RuPdF7 (space group P2_1) was studied in r2SCAN+rVV10, where its volume per atom equals 13.7 A^3/atom.
Within DFT (PBE), TiLaO3Se (space group C2/m) is found to have a volume per atom of 17.3 A^3/atom.
Within HSE06 hybrid DFT, AgBaN (space group P42/mmc) is found to have a volume per atom of 22.3 A^3/atom.
V2MgO4 (space group I-4) was studied in r2SCAN+U, where its volume per atom equals 13.9 A^3/atom. In experiments on V2MgO4 (Fd-3m), the volume is 10.66 Å³/atom (diffraction).
Within r2SCAN meta-GGA, AlTc4Si3 (space group I4/mmm) is found to have a volume per atom of 13.0 A^3/atom.
MnK2Cl4 (space group Fd-3m) was studied in r2SCAN+U+rVV10, where its volume per atom equals 29.9 A^3/atom.
Within r2SCAN+rVV10, GaCsI3 (space group Pm-3m) is found to have a volume per atom of 39.0 A^3/atom.
rhombohedral VI3 was studied in r2SCAN+rVV10, where its volume per atom equals 35.0 A^3/atom.
Na5SbS4 (space group Cmc21) was studied in r2SCAN meta-GGA, where its volume per atom equals 25.9 A^3/atom.
Al4La (space group I4/mmm) was studied in r2SCAN meta-GGA, where its volume per atom equals 21.2 A^3/atom.
Within r2SCAN meta-GGA, FeCu2O3 (space group Cmc2_1) is found to have a volume per atom of 11.5 A^3/atom.
Within r2SCAN+rVV10, PuK2Cl6 (space group C2/m) is found to have a volume per atom of 29.2 A^3/atom. Measurements on it find a volume of 31.14 Å³/atom (diffraction).
AlOF (space group Pmmn) was studied in r2SCAN+D4, where its volume per atom equals 9.8 A^3/atom.
Within r2SCAN meta-GGA, YB3O6 (space group P2_1) is found to have a volume per atom of 8.4 A^3/atom.
ScCd2CuTe4 (space group R-3m) was studied in r2SCAN meta-GGA, where its volume per atom equals 34.0 A^3/atom.
CoMn3LuB (space group P6/mmm) was studied in r2SCAN meta-GGA, where its volume per atom equals 13.8 A^3/atom.
Within r2SCAN meta-GGA, TlNb3 (space group Pm-3n) is found to have a volume per atom of 18.9 A^3/atom. Experimentally, it has a volume of 18.58 Å³/atom (diffraction).
SnCuCaF (space group P4/nmm) was studied in r2SCAN meta-GGA, where its volume per atom equals 18.5 A^3/atom.
Within HSE06 hybrid DFT, BiOsO4 (space group C2/c) is found to have a volume per atom of 12.8 A^3/atom.
Cs2PbF6 (space group P-3m1) was studied in DFT (PBE), where its volume per atom equals 21.6 A^3/atom.
SnAu3Th6 (space group P6_3mc) was studied in r2SCAN meta-GGA, where its volume per atom equals 28.5 A^3/atom.
Pb2S5O6(SO4) (space group P1) was studied in DFT (PBE), where its volume per atom equals 19.3 A^3/atom.
Within r2SCAN meta-GGA, B2 MgSc (treated as non-magnetic) is found to have a volume per atom of 23.3 A^3/atom.
Pd2Sc (space group Immm) was studied in r2SCAN meta-GGA, where its volume per atom equals 16.6 A^3/atom.